DFT results

r2SCAN run on NbMo2 (space group Fd-3m) finished: D(E) averaged from about 0.2 eV below to about 0.2 eV above E_F = 1.132 states/eV per atom, free-carrier plasma energy averaged over all directions = 3.786 eV, ρ_0λ averaged over transport directions = 9.811 10⁻¹⁶ Ω m²
SCAN+rVV10 run on ZrPt2S4Se2 (space group Cm) finished: formation energy from the elements = -0.9 eV per atom
PBEsol+SOC run on K2FeGeTe4 (space group I-42m), -1% uniaxial strain along [001] finished: largest local spin magnetic moment μ_spin = 3.223 μB, maximum absolute m_orb over all atomic sites = 0.095 μB
r2SCAN run on Co4CuAgAl2 (space group Cmmm), +1.5% biaxial strain in the (001) plane finished: magnetic moment per atom = 0.8 μ_B/atom
HSE06+D3(BJ) run on Al2HfN2 (space group R-3m), on the lattice of Sc2HfN2 finished: D(E) averaged from about 0.2 eV below to about 0.2 eV above E_F = 0.266 states/eV per atom
WC run on V2FeW (space group P4/mmm) finished: volume = 13 A^3/atom
r2SCAN run on NbCuNi6 (space group Cmmm), at 2 GPa finished: volume = 11 A^3/atom
PBEsol run on CsRb2Br3F6 (space group C2/m) finished: volume = 28 A^3/atom
PET-OMAD-S (machine-learned potential) run on ordered AlP0.25As0.75 (space group R3m) finished: bulk elastic modulus = 71 GPa
BLYP run on CoPt4 (space group I4/m) finished: D(E) averaged from about 0.2 eV below to about 0.2 eV above E_F = 1.383 states/eV per atom, spin polarization P close to the Fermi level = -22.31 %, largest local spin magnetic moment μ_spin = 1.969 μB
LDA run on Ti2MoNbC4 (space group P4mm) (remark: doubtful: it includes the strain energy of another functional's geometry) finished: formation energy from the elements = -0.7 eV per atom
DD-r²SCANH run on NaLiTiF6 (space group P312) finished: calculated minimum direct energy gap = 10.45 eV
WC run on ZrScRu2Co4C2 (space group I4/mmm) finished: D(E) averaged from about 0.4 eV below to about 0.4 eV above E_F = 0.559 states/eV per atom, spin polarization P close to the Fermi level = -15.42 %, largest local spin magnetic moment μ_spin = 0.266 μB
PBEsol run on titanium orthosilicate (TiSiO4) (space group P63mc) finished: frequency of the lowest Γ-point optical mode (negative values denote imaginary frequencies) = 11.42 cm^-1, average high-frequency dielectric constant = 2.596, long-wavelength refractive index n_∞ averaged over polarisation directions = 1.611, optical birefringence (extraordinary minus ordinary) = 0.004
LDA run on PSF3 (space group Pmn21) finished: volume = 16 A^3/atom
r2SCAN run on KAlS2 (space group I-42d) finished: total (electronic + ionic) dielectric constant = 8
HISS run on W2Ta3 (space group C2/m) finished: bulk elastic modulus = 253 GPa; vs observed: Ta0.6W0.4 (alloy, Im-3m): bulk modulus 237.9 GPa (298 K, ultrasonic pulse superposition)
SOGGA11 run on VIr (space group P21/m), on the lattice of NbIr finished: calculated E_g = 0.0 eV
PBEsol run on La2NiAg (space group R3m) finished: formation energy from the elements = -0.1 eV per atom
HSE06+D3 run on antimony trifluoride (SbF3) (space group Ama2), at 0.5 GPa finished: lattice constant a = 7.066 Å, length of lattice vector b = 7.360 Å, density = 4.619 g cm⁻³, average nearest-neighbour interatomic distance = 1.972 Å, minimum distance from F to its nearest neighbors = 1.970 Å, longest F–neighbour distance in the first coordination sphere = 1.974 Å; vs observed: SbF3 (Ama2): a = 7.26, b = 7.46, c = 4.95 Å (single crystal, single-crystal diffraction, on the paper's own axes); SbF3 (Ama2) at ambient pressure: density 4.38 g/cm³ (288 to 298 K)
r²SCAN+rVV10 run on SnTiS2Se2 (space group P3m1) (remark: without LO-TO splitting) finished: top zone-centre optical mode = 351 cm^-1
TM run on Ru2IrSi3 (space group P4/mmm) finished: formation energy from the elements = -0.7 eV per atom
rev-vdW-DF2 run on ZrWSSe3 (space group P3m1) finished: formation energy from the elements = -0.9 eV per atom
r²SCAN+rVV10 run on ScCo2CSi (space group Fmm2) finished: volume = 11 A^3/atom
r²SCAN+D3(BJ)-ATM run on In3Al4Sb7 (space group R3m) (remark: doubtful) finished: m_e* = 0.08 m0
r2SCAN run on Li2AgAuTiS4 (space group I222) finished: average high-frequency dielectric constant = 5.681, long-wavelength refractive index n_∞ averaged over polarisation directions = 2.384
PBEsol run on YScAlN3 (space group P3m1), -2% uniaxial strain along [0001] finished: average lateral strain = 0.420 %
LDA run on MnRu2Sn (space group Fm-3m) (remark: not the ground state) finished: magnetic moment per atom = 0.8 μ_B/atom
HSE06 run on SrPdO3 (space group P6322) finished: calculated minimum direct energy gap = 3.602 eV, hole eff. mass (directional harmonic avg.) = 2.666 m0
r²SCAN+SOC run on LaLiSTe (space group R-3m), +0.75% biaxial strain in the (10-10) plane finished: volume = 28 A^3/atom
r²SCAN+D3(BJ)-ATM run on CaCdZn2Te4 (space group R3m) finished: frequency of the lowest Γ-point optical mode (negative values denote imaginary frequencies) = 13.06 cm^-1, average high-frequency dielectric constant = 6.740, long-wavelength refractive index n_∞ averaged over polarisation directions = 2.596
PET-OMAD-S (machine-learned potential) run on Ga7NSb6 (space group I-4m2) finished: formation energy from the elements = 0.0 eV per atom